{"formula": "N5Sc3Y2", "sg": "C2/m", "case": "+3% biaxial strain in the (100) plane, other dimensions held", "xc": "DFT-PBE", "remark": "doubtful: the gap is so narrow that the bands may be crossed or inverted", "calculated energy gap [eV]": 0.07}
{"formula": "α-N4Si3", "measured": "optical gap = 5.6 eV (powder, diffuse reflectance edge)", "xc": "GFN1-xTB (tight binding)", "calculated energy gap [eV]": 5.15}
{"formula": "berndtite (S2Sn)", "sg": "P-3m1", "case": "at 3 GPa", "measured": "S2Sn (P-3m1): band gap = 2.1 eV (n-type)", "xc": "GW (G0W0@PBE)", "calculated energy gap [eV]": 1.67}
{"formula": "Br2Cu2Se", "sg": "Pmmm", "xc": "r2SCAN+D4", "calculated energy gap [eV]": 0.00}
{"formula": "CsGaS2-mC16", "case": "-1.2% biaxial strain in the (001) plane", "xc": "HSE06@PBE", "calculated energy gap [eV]": 4.07}
{"formula": "Ge3Si2", "sg": "R-3m", "case": "+2.4% biaxial strain in the (0001) plane", "measured": "Si0.4Ge0.6 (alloy, amorphous): optical gap = 1.41 eV (film, hydrogenated alloy)", "xc": "DFT-r2SCAN", "calculated energy gap [eV]": 0.41}
{"formula": "beta-GaS", "sg": "P6_3/mmc", "case": "+2% biaxial strain in the (0001) plane", "measured": "unstrained GaS (P63/mmc): band gap = 2.5 eV", "xc": "HSE06@PBE", "calculated energy gap [eV]": 1.94}
{"formula": "Sr2RuZrO6", "sg": "P4/mmm", "case": "at 8 GPa", "xc": "DFT-r2SCAN", "calculated energy gap [eV]": 0.00}
{"formula": "Zr6AgGa2", "sg": "P-62m", "xc": "revPBE", "calculated energy gap [eV]": 0.00}
{"formula": "CoFe2Rh", "sg": "Cmmm", "xc": "DFT (LDA)", "calculated energy gap [eV]": 0.00}
{"formula": "Mo2Se8TaW", "sg": "Pmm2", "case": "+1% biaxial strain in the (010) plane", "xc": "DFT-PBE", "calculated energy gap [eV]": 0.00}
{"formula": "MoO9W2", "sg": "Cmmm", "xc": "DFT-PBE", "calculated energy gap [eV]": 0.31}
{"formula": "AlGa2N4Sc", "sg": "Pm", "case": "+1.8% shear strain between [001] and [100]", "xc": "GW (G0W0@PBE)", "calculated energy gap [eV]": 3.79}
{"formula": "TaNbN2", "sg": "C2/m", "case": "-1.5% biaxial strain in the (001) plane", "xc": "DFT-PBE", "calculated energy gap [eV]": 0.00}
{"formula": "Sc2GaAlO6", "sg": "R3", "case": "-3% biaxial strain in the (0001) plane", "xc": "HSEsol", "calculated energy gap [eV]": 6.26}
{"formula": "Mg3Cd4SeTe6", "sg": "Cm", "xc": "DFT-PBEsol", "calculated energy gap [eV]": 1.18}